First-principles data

Ge2HfTiO6 [P4/mmm] by LDA => theoretical Eg 1.23 eV
monoclinic InAl2AsBi2 [Cm] by PBEsol => theoretical Eg 0.00 eV
cubic Ba2TiMnO6 [Fm-3m] by PBE (remark: not the ground state) => theoretical Eg 1.03 eV
trigonal PbGe2C [P3m1], under biaxial strain of -2% in the (0001) plane by rev-vdW-DF2 => theoretical Eg 0.00 eV
hexagonal Mg17La2 [P63/mmc], under biaxial strain of -2% in the (11-20) plane by PBE => theoretical Eg 0.00 eV
SnCdO2 [P4mm] by rVV10 => theoretical Eg 0.66 eV
ZrTaC2 [R-3m] by rev-vdW-DF2 => theoretical Eg 0.00 eV
wurtzite GaSb [P63mc], +1.2% uniaxial strain along [11-20] by PBE+D3 => theoretical Eg 0.00 eV [expt.: GaSb (P63mc): band gap 0.84 eV (nanostructure, monochromated valence EELS onset)]
rhombohedral CdHgAsBr [R3m], uniaxially strained by -3.6% along [0001] by HSEsol => theoretical Eg 0.00 eV
monoclinic In2GaAlN4 [Cm], under biaxial strain of +2.4% in the (001) plane, other dimensions fixed by PBEsol => theoretical Eg 0.60 eV
CaCdPb [P-62m] by PBE+D3(BJ) => theoretical Eg 0.00 eV
rhombohedral ordered Hf0.8Zr0.2N [R-3m], under biaxial strain of -1% in the (0001) plane by PBEsol => theoretical Eg 0.00 eV
orthorhombic RbOH [Cmcm], under biaxial strain of -1% in the (001) plane by revPBE (remark: doubtful: it relaxed to a cell whose proportions differ from the given one's by over 8%) => theoretical Eg 2.83 eV
monoclinic BiSbTe3 [Cc] by GLLB-SC => theoretical Eg 0.63 eV
rhombohedral Cd3SSe2 [R3], under biaxial strain of +1% in the (0001) plane by r2SCAN => theoretical Eg 1.20 eV
trigonal YGe2SbTe5 [P3m1], under biaxial strain of -0.75% in the (0001) plane by rev-vdW-DF2 => theoretical Eg 0.52 eV
trigonal MgZn2O3 [P3m1], external pressure of 6 GPa by HSE06@PBE => theoretical Eg 3.07 eV [expt.: MgZn2O3 (alloy, P63mc): band gap 3.99 eV (film, optical transmission)]
rhombohedral Ge2Bi2Te5 [R3m] by PBE0 => theoretical Eg 0.87 eV
cubic Mg4Cl5F3 [P-43m] by HSE06@PBE => theoretical Eg 4.85 eV
2H-WSe2, external pressure of 3 GPa by optB88-vdW => theoretical Eg 0.92 eV [expt.: WSe2 (P63/mmc) at ambient pressure: band gap 1.16 eV (single crystal, indirect, photocurrent spectroscopy)]
rhombohedral ZnSiN2 [R3m] by PBEsol0 => theoretical Eg 2.68 eV
cubic La2RuTiO6 [Fm-3m], lattice fixed to that of La2RuAlO6 by LDA (remark: doubtful: the gap is so narrow that the bands may be crossed or inverted) => theoretical Eg 0.09 eV
tetragonal As2S2Te [I41md], lattice fixed to that of Ga2S2Te by PBEsol => theoretical Eg 0.00 eV
rhombohedral Zr3W3Bi2 [R32] by PBE => theoretical Eg 0.00 eV